Simulation summary

| formula | symmetry | system | experimental value | method | remark | result |
|---|---|---|---|---|---|---|
| rhombohedral MgLu₂CoO₆ (magnesium lutetium cobalt oxide) | #148 | - | - | MS-B86bl | - | calculated bandgap 0.69 eV |
| orthorhombic Ag₃Sb (silver antimonide) | #59 | (010)-plane biaxial strain: +2.25% | Ag3Sb (Pmmn): a = 4.85, b = 5.99, c = 5.24 Å (diffraction, on the paper's own axes); unstrained Ag3Sb (dyscrasite, Pmm2): density = 9.75 g/cm³ (X-ray density from cell) | r2SCAN | - | length of lattice vector a 4.994 Å; lattice parameter b 5.856 Å; unit-cell edge length c 5.443 Å; crystallographic density Dx 9.291 g cm⁻³; mean nearest-neighbour (NN) spacing 2.917 Å; d_min(Ag–first shell) 2.905 Å |
| tetragonal CaAuGa₆ intermetallic | #123 | - | - | HSE06 | - | average DOS within approximately ±0.2 eV of the Fermi level 0.241 states/eV per atom |
| monoclinic ordered Sc₂GeBr₁.₅Cl₀.₅ | #8 | - | - | r²SCAN+D3(BJ) | - | average DOS within approximately ±0.2 eV of the Fermi level 0.108 states/eV per atom |
| tetragonal GaAl₂BN₄ | #121 | external pressure of 6 GPa | - | PBEsol | - | static dielectric constant ε0 9.3 |
| Cu3Au-type TaIr₃ | - | external pressure of 4 GPa | - | PBEsol | - | lowest optical phonon frequency at Γ (imaginary shown as negative) 134.7 cm^-1 |
| CuIn3Sb2Te2 | P-4m2 | - | - | r2SCAN | - | heat of formation -0.30 eV/atom |
| monoclinic ordered Ba₁.₅Sr₀.₅ZnS₃ | #8 | - | - | r2SCAN | without LO-TO splitting | highest phonon wavenumber at q = 0 (without LO–TO splitting) 302 cm^-1 |
| tetragonal MgAl₂S₄ (magnesium aluminum sulfide) | #111 | - | MgAl2S4 (Pnma): volume = 19.10 Å³/atom (diffraction) | HSE06 | - | mean atomic volume 21.9 Å³/atom |
| orthorhombic Au₃Ag₄ intermetallic | #71 | ε_[010] = +1.2%, uniaxial | - | r2SCAN | - | length of lattice vector a 2.866 Å; lattice parameter b 4.202 Å; unit-cell edge length c 20.23 Å; crystallographic density Dx 13.94 g cm⁻³; mean nearest-neighbour (NN) spacing 2.866 Å; d_min(Ag–first shell) 2.866 Å |
| tetragonal Nb₂Ru intermetallic | #140 | - | - | HISS | - | calculated bandgap 0.00 eV |
| rhombohedral TlTaF₆ (thallium tantalum fluoride) | #166 | - | - | QSGW | - | calculated bandgap 10.25 eV |
| orthorhombic K₂CaH₃F | #71 | - | - | LDA | - | mean atomic volume 17.5 Å³/atom |
| tetragonal ordered MgSe₀.₅Te₀.₅ | #122 | - | - | r2SCAN | - | mean atomic volume 29.8 Å³/atom |
| orthorhombic NiInSn intermetallic | #46 | - | - | HSE06 | - | lowest optical phonon frequency at Γ (imaginary shown as negative) 92.00 cm^-1 |
| ZnSiAs2 | R3m | +2% biaxial strain in the (11-20) plane | - | PBEsol | - | mean atomic volume 22.1 Å³/atom |
| monoclinic ZrVS₄ (zirconium vanadium sulfide) | #10 | - | - | LDA | - | net magnetization 0.16 μ_B/atom |
| monoclinic PtSe₂O₈ | #12 | - | - | rVV10 | doubtful: it relaxed to a cell whose proportions differ from the given one's by over 8% | me* 1.74 m_e |
| rhombohedral Ga₃Al₂N₂Sb₃ | #160 | - | - | r²SCAN+D4 | - | average DOS within approximately ±0.2 eV of the Fermi level 0.202 states/eV per atom |
| orthorhombic TiSi₂C₃ | #44 | - | - | LAK | - | calculated Eg^dir 1.540 eV |
| MnCoS2 | P-4m2 | - | - | r²SCAN+rVV10 | - | heat of formation -0.51 eV/atom |
| rhombohedral Na₂GeTeO₆ | #148 | - | - | HSE06 | - | heat of formation -1.41 eV/atom |
| trigonal ordered SbSeBr₀.₂₅Cl₀.₇₅ | #156 | ε_[11̄00] = -2.4%, uniaxial | - | r²SCAN+D3(BJ) | without LO-TO splitting | highest phonon wavenumber at q = 0 (without LO–TO splitting) 228 cm^-1 |
| rhombohedral Bi₃ScSe₃Te₃ | #160 | - | - | rVV10 | - | reciprocal of the direction-averaged inverse hole effective mass 0.781 m_e |